Simulation summary

Formula; Symmetry; System; Method; Remark; ω_max(Γ) [cm^-1]; experiment
NaCl-type LaAs; -; -; PBEsol; without LO-TO splitting; 129; -
Cs2CuInBr6; P4/mmm; -; SevenNet-l3i5 (machine-learned potential); without LO-TO splitting; 165; -
TiSi; Cmmm; -; PBEsol; without LO-TO splitting; 364; -
ScIn2GaO6; R3; -; MACE-MPA-0 (machine-learned potential); without LO-TO splitting; 598; -
Nb2SSe3; P-3m1; -; GFN1-xTB (tight binding); without LO-TO splitting; 325; -
SnSi4C5; R3m; -; PET-OMAD-S (machine-learned potential); without LO-TO splitting; 899; -
rock-salt BaS; Fm-3m; -; PBE; without LO-TO splitting; 137; highest zone-centre phonon 150 cm⁻¹ (infrared reflection TO mode)
Ti3MoS8; P-6m2; -; GFN1-xTB (tight binding); "doubtful: it relaxed to a cell whose proportions differ from the given one's by over 8%; without LO-TO splitting"; 393; -
delta-TiN; -; +1% [001] uniaxial strain, lateral dimensions fixed; r2SCAN; without LO-TO splitting; 518; -
GePN3; Amm2; -; PET-OMat-S (machine-learned potential); without LO-TO splitting; 1072; -
α-Li2O; -; biaxial ε_∥ = -2%, (111) plane; PBE+D3(BJ); without LO-TO splitting; 581; unstrained Li2O (antifluorite, Fm-3m): highest zone-centre phonon 520 cm⁻¹ (powder, Raman spectroscopy)
C54 TiSi2; Fddd; -; LDA; without LO-TO splitting; 446; -
anatase TiO2; -; uniaxially strained by -2% along [001]; LDA; without LO-TO splitting; 633; unstrained TiO2 (anatase, I41/amd): highest zone-centre phonon 639 cm⁻¹ (powder, Raman)
ZrCoGe2; Pmc21; -; PET-OMat-S (machine-learned potential); without LO-TO splitting; 259; -
beta-cristobalite SiO2; I-42d; -; PBE; without LO-TO splitting; 1102; SiO2 (P42/mnm): highest zone-centre phonon 966.2 cm⁻¹ (Raman)
tetragonal BaTiO3; P4mm; -; LDA; without LO-TO splitting; 507; highest zone-centre phonon 520 cm⁻¹ (tetragonal perovskite, powder, 300 K, Raman spectroscopy)
PtCo2Si3; P4/mmm; -; PBEsol; without LO-TO splitting; 337; -
Be2PI; P3m1; -; PET-OMat-S+D3(BJ) (machine-learned potential); without LO-TO splitting; 688; -
InGaAlSb3; P3m1; -; PBE; without LO-TO splitting; 302; -
ThSi; P63/mmc; -; PBEsol; without LO-TO splitting; 258; -
Ga2Al2AsSb3; R3m; -; PET-OMat-S (machine-learned potential); without LO-TO splitting; 322; -
1T-HfSe2; P-3m1; under 4 GPa pressure; PET-OMat-S+D3(BJ) (machine-learned potential); without LO-TO splitting; 231; -
SnPtSe4; -; free-standing 2D crystal, in-plane ε_xx = ε_yy = +1%; r2SCAN; without LO-TO splitting; 233; -
Pb2HgSe3; P-3m1; -; PET-OMat-S (machine-learned potential); without LO-TO splitting; 147; -